First-principles data

orthorhombic rubidium chromium iodide RbCrI3 (Pnma) by r²SCAN+rVV10 → formation energy from the elements -1.01 eV atom⁻¹
Tl5Nb2S4Cl9 (Immm) by HSE06 → theoretical E_g^dir 2.42 eV
monoclinic manganese chromium fluoride MnCrF6 (P2/m) by r²SCAN+U → largest site-resolved magnetic moment 3.33 μB, magnetization 0.76 T, energy gain of the FM state over the most stable alternative spin configuration 3 meV per magnetic atom
Ba3SrAl8O16 (P312) by r2SCAN → magnetization M 0.00 μB per atom
tetragonal MnCaPH (P4/nmm) by r²SCAN+rVV10 → volume per atom 15.5 A^3/atom
tetragonal rubidium nickel oxide Rb2NiO2 (I4/mmm) by r2SCAN → volume per atom 22.6 A^3/atom [experiment: volume 22.82 Å³/atom (diffraction)]
Fe3Ni4As4 (P4mm) by r2SCAN → volume per atom 13.8 A^3/atom
monoclinic vanadium oxide VO (C2/m) by r²SCAN+U → largest site-resolved magnetic moment 2.14 μB, magnetization 0.00 T, energy gain of the FM state over the most stable alternative spin configuration -471 meV per magnetic atom
cubic strontium iridium chloride Sr3IrCl3 (Pm-3m) by r2SCAN → calculated density 4.44 g/cm3, cohesive energy of the solid 4.19 eV atom⁻¹
Tl2SbF5 (Cmcm) by PBE → magnetization M 0.00 μB per atom
rhombohedral potassium nickel chloride KNiCl3 (R-3c) by r²SCAN+U+rVV10 → calculated density 3.09 g/cm3, formation energy with respect to competing phases 34 meV/atom
Na2W2O7 (Fd-3m) by r2SCAN → calculated density 6.40 g/cm3, cohesive energy of the solid 5.47 eV atom⁻¹
rhombohedral lead mercury fluoride PbHgF6 (R-3) by r²SCAN+rVV10 → theoretical bandgap energy 1.87 eV
monoclinic manganese platinum selenide MnPtSe3 (C2/m) by r²SCAN+rVV10 → volume per atom 21.5 A^3/atom
monoclinic BiOBr (C2/m) by PBE → formation energy from the elements -1.06 eV atom⁻¹ [experiment: BiOBr (P4/nmm): formation enthalpy -297 kJ/mol]
tetragonal BiOF (P4/nmm) by PBE → volume per atom 13.8 A^3/atom [experiment: volume 14.66 Å³/atom (diffraction)]